{"formula": "half-Heusler LiZnN", "experimental value": "volume = 9.67 Å³/atom (diffraction)", "xc": "DFT-r2SCAN", "volume [Å³/atom]": 9.6}